Calculated properties

We ran AM05 on V3Ge (space group P4/mmm, no. 123) and found that its D(E) averaged from about 0.2 eV below to about 0.2 eV above E_F is 0.968 states/eV per atom and its average electron speed at the Fermi level is 2.310 10⁵ m/s.
When BaCaOTe (space group P63mc) is calculated with SevenNet-0 (machine-learned potential), the bulk modulus K is 38 GPa.
When In5AlAs3Bi3 (space group P3m1, no. 156) (-3% [11-20] uniaxial strain) is calculated with N12, the frequency of the lowest Γ-point optical mode (negative values denote imaginary frequencies) is 15.61 cm-1.
When Al3InS6 (space group Cm) (+3% biaxial strain in the (001) plane) is calculated with DFT-PBEsol, the strain-induced change in total energy is 9.460 meV/atom and the mean biaxial stress (tension positive) is 1.928 GPa.
We ran optB86b-vdW on Rh2Al2Sn (space group P-3m1) (on the lattice of Rh2In2Sn) and found that its D(E) averaged from about 0.2 eV below to about 0.2 eV above E_F is 0.498 states/eV per atom.
When InSbNAs (space group R3m, no. 160) is calculated with SCAN, the D(E) averaged from about 0.2 eV below to about 0.2 eV above E_F is 0.375 states/eV per atom.
When ordered MgSe0.5Te0.5 (space group P3m1, no. 156) ((0001) in-plane biaxial strain of -1%) is calculated with DFT (LDA), the strain-induced change in total energy is 1.299 meV/atom and the mean biaxial stress (tension positive) is -0.706 GPa.
We ran DFT (r2SCAN) on MoTlOCl4 (space group C2, no. 5) (+1.5% (100) biaxial strain, out-of-plane dimension fixed) and found that its largest on-site spin moment is 0.467 μ_B.
When ordered Ba0.5Sr0.5Ga2 (space group P6/mmm, no. 191) is calculated with hybrid DFT (HSE06), the D(E) averaged from about 0.2 eV below to about 0.2 eV above E_F is 0.436 states/eV per atom.
When Sc4ZrRh (space group P4/mmm, no. 123) is calculated with PET-OMat-S (machine-learned potential), the modulus of rigidity (Hill average) is 28.54 GPa, the Young's modulus E in the Hill approximation is 75.46 GPa, the stiffness matrix element C11 is 123.4 GPa, the stiffness matrix element C12 is 41.74 GPa, the stiffness matrix element C13 is 59.38 GPa and the stiffness matrix element C33 is 77.31 GPa.
We ran BEEF-vdW on AgCuSb (space group F-43m, no. 216) ((001) in-plane biaxial strain of -1.5%) and found that its frequency of the lowest Γ-point optical mode (negative values denote imaginary frequencies) is 91.94 cm-1.
We ran DFT-PBEsol on RbGaH (space group R-3m, no. 166) and found that its frequency of the lowest Γ-point optical mode (negative values denote imaginary frequencies) is 77.36 cm-1.
We ran MS1 on Au3NbSe3Te (space group R3m, no. 160) and found that its ΔH_f is -0.37 eV per atom.
When Cd2InPN4 (space group Pmn21, no. 31) is calculated with MACE-MPA-0 (machine-learned potential), the ΔH_f is -0.08 eV per atom.
We ran DFT (r2SCAN) on TiV3 (space group P4/nmm, no. 129) and found that its mean atomic volume is 14.2 Å³/atom.
Experiment gives Lu2Si2O7 (C2/m) an optical gap of 7.15 eV (10 K, exciton peak in synchrotron VUV luminescence excitation). We ran PBEsol+D3 on Lu2Si2O7 (space group Fd-3m, no. 227) and found that its calculated direct band gap is 5.219 eV.
When InAlTe3 (space group R32, no. 155) is calculated with hybrid DFT (HSE06), the D(E) averaged from about 0.2 eV below to about 0.2 eV above E_F is 0.073 states/eV per atom.
When GaAl2P2Sb (space group I-4m2, no. 119) is calculated with DFT-PBEsol, the mean atomic volume is 23.0 Å³/atom.
When VSi2 (space group Fddd, no. 70) (lattice fixed to that of TiSi2) is calculated with MACE-MPA-0 (machine-learned potential), the frequency of the lowest Γ-point optical mode (negative values denote imaginary frequencies) is 152.9 cm-1.
When Cu4Sb (space group I4/m, no. 87) is calculated with DFT-PBEsol (remark: without LO-TO splitting), the highest optical phonon frequency at Γ is 192 cm-1.
We ran hybrid DFT (HSE06) on Ba2SrAs2 (space group P-3m1, no. 164) ((0001) in-plane biaxial strain of +1.5%) and found that its calculated E_g is 0.86 eV.
When CuAl3P2Se2 (space group P-4m2, no. 115) is calculated with r²SCAN+D3(BJ)-ATM (remark: doubtful), the static ε_r is 9.1.
We ran PET-OMat-S (machine-learned potential) on Mn5Ge (space group P-3m1, no. 164) and found that its bulk modulus K is 142 GPa.
We ran DFT (r2SCAN) on La2Co2O3S2 (space group I4/mmm, no. 139) (remark: not the ground state) and found that its ΔH_f is -2.24 eV per atom.